r2SCAN predicts that MnScBO4 in Pmc21 has a net spin moment of 0.00 μB/atom. PBE gives MnTaB2 in Amm2 (in the unit cell of VMnB2) a net spin moment of 0.32 μB/atom. LDA predicts that FeNi in Pm-3m has a net spin moment of 1.68 μB/atom. Experimentally, FeNi (alloy, Fm-3m) has a saturation moment per atom of 1.64 μB (magnetic induction). PBE+U gives SnMn3Cs2F12 in R-3m a net spin moment of 0.28 μB/atom. PBEsol gives Ni3Fe2Mn in P2/m ((001) plane strained biaxially by -2.25%, remaining dimensions unchanged) a net spin moment of 1.32 μB/atom. PBEsol gives Ba2CuB6O12 in R-3 a net spin moment of 0.05 μB/atom. LDA predicts that LiVI2F in P2/m has a net spin moment of 0.00 μB/atom. PBEsol gives Ti2WHfO8 in Pmmm ((001) plane strained biaxially by +2.4%, remaining dimensions unchanged) (remark: doubtful) a net spin moment of 0.08 μB/atom. r2SCAN predicts that a free-standing 2D crystal of CrAsS4 (in-plane εxx = εyy = +2.25%) (remark: not the ground state) has a net spin moment of 0.50 μB/atom. PBEsol predicts that GdO2 in Fm-3m (pressure: 4 GPa) has a net spin moment of 2.00 μB/atom. r2SCAN gives rhenium hexachloride in R-3 (pressure: 4 GPa) a net spin moment of 0.14 μB/atom. LDA predicts that Ni2PtMn9 in P4/mmm (remark: not the ground state; doubtful) has a net spin moment of 0.20 μB/atom. LDA+U predicts that PVO3 in P4mm (pressure: 5 GPa) has a net spin moment of 0.24 μB/atom. optB86b-vdW predicts that ordered Co2Sb0.75As0.25 in P4mm (in the ferromagnetic phase) has a net spin moment of 0.49 μB/atom. PBEsol gives nickel in P63/mmc a net spin moment of 0.61 μB/atom. Experimentally, Ni (fcc, Fm-3m) has a saturation moment per atom of 0.6 μB. r2SCAN predicts that Fe2SrAs2O8 in R-3 has a net spin moment of 0.61 μB/atom.